Within HSE06, Li2BaSnS4 in #121 is found to have a theoretical band gap of 3.51 eV. Experiment gives it a band gap of 3.07 eV (powder).
Within HSEsol, NaSrAs in #189 is found to have a theoretical minimum vertical gap between the valence and conduction bands of 1.57 eV, a crystal density of 3.89 g/cc and an energy above the convex hull of competing phases of -73 meV/atom.
Within r²SCAN, BeB2Se4 in #82 is found to have a magnetization M of 0.00 Bohr magnetons per atom.
ordered RbMg0.5Hg0.5Br3 in #83 was studied in r²SCAN, where its crystal density equals 4.55 g/cc, its energy above the convex hull of competing phases equals 39 meV/atom and its E_coh equals 2.63 eV atom⁻¹.
K2MgSbI in #194 was studied in optB86b-vdW (remark: the crystal is unstable), where its ΔE_rxn for decomposition yielding solid iodine equals 2.69 eV per I atom.
Within PBE, KPbBiF6 in #174 is found to have a volume of 15.8 Å3/atom.
PbLuO2F in #14 was studied in HSE06, where its theoretical minimum vertical gap between the valence and conduction bands equals 4.07 eV.
EuPtGe3 in #107 was studied in r²SCAN, where its max. atomic moment equals 6.81 μ_B, its saturation magnetization equals 0.00 T, its magnitude of the spin polarization at the Fermi level equals 0.0 % and its lowest energy among non-FM spin configurations, referenced to FM equals -3 meV per magnetic atom. In the lab, it shows a saturation moment per atom of 1.3 μB (BaNiSn3-type tetragonal, single crystal, in a saturating field, 1.85 K, magnetisation).
InVF3 in #221 (start: HSE06) was studied in G0W0@HSE06, where its G₀W₀(HSE06) fundamental gap equals 3.43 eV, its minimum spin-conserving direct band gap (HSE06+G0W0) equals 3.43 eV, its exchange splitting of the conduction band minimum from G0W0 on top of HSE06 equals 0.00 eV and its splitting between majority- and minority-spin valence band edges in HSE06-based G0W0 equals 0.00 eV.
CaLaSi4 in I-4m2 was studied in r²SCAN, where its incompressibility equals 74 GPa.
Within r2SCAN+U, KNiRuO4 in #11 is found to have a formation enthalpy of -1.41 eV atom⁻¹.
Within r²SCAN, strontium perchlorate (Sr(ClO4)2) in #82 is found to have a volume of 14.2 Å3/atom. As measured, Sr(ClO4)2 (Pbca) has a volume of 14.79 Å³/atom (298 K, diffraction).
Rb2Fe(SO4)F2 in P21 was studied in r2SCAN+U, where its theoretical minimum vertical gap between the valence and conduction bands equals 3.25 eV.
LaMnSiN3 in #8 was studied in r²SCAN, where its formation enthalpy equals -1.17 eV atom⁻¹.
Within r²SCAN, LiClO4 in I-4 is found to have a theoretical band gap of 7.10 eV.
HoIBr2 in #12 was studied in HSE06 (remark: 4f levels left out), where its theoretical minimum vertical gap between the valence and conduction bands equals 4.45 eV.
NdRu2BeGaGe in P4mm was studied in PBE, where its formation enthalpy equals -0.47 eV atom⁻¹.
Within r²SCAN, Dy5S7 in #12 is found to have a volume of 22.7 Å3/atom.
AgZn2BS4 in #111 was studied in r2SCANh, where its theoretical minimum vertical gap between the valence and conduction bands equals 2.36 eV and its crystal density equals 4.35 g/cc.
Within the free ion's multiplets, samarium monobismuthide (SmBi) in #225 is found to have a free-ion μ_eff of the f ion at 300 K of 1.6 μ_B.
Within r²SCAN, AgFeS2 in P1 is found to have a theoretical band gap of 0.16 eV. Experimentally, AgFeS2 (I-42d) has a band gap of 0.88 eV (nanostructure, optical measurements on nanowire ensembles).
Within r2SCAN+rVV10, TeSe2 in P-3m1 is found to have a crystal density of 5.75 g/cc, an energy above the convex hull of competing phases of 10 meV/atom and an E_coh of 2.62 eV atom⁻¹.
LaHSe in P63/mmc was studied in r2SCAN+rVV10, where its volume equals 19.6 Å3/atom.
Within r2SCAN+rVV10, manganese(III) oxychloride (MnOCl) in #59 is found to have a crystal density of 3.67 g/cc, an energy above the convex hull of competing phases of 81 meV/atom, an E_coh of 4.33 eV atom⁻¹ and an electronic density of states at the Fermi level N(EF) of 0.29 per eV per atom.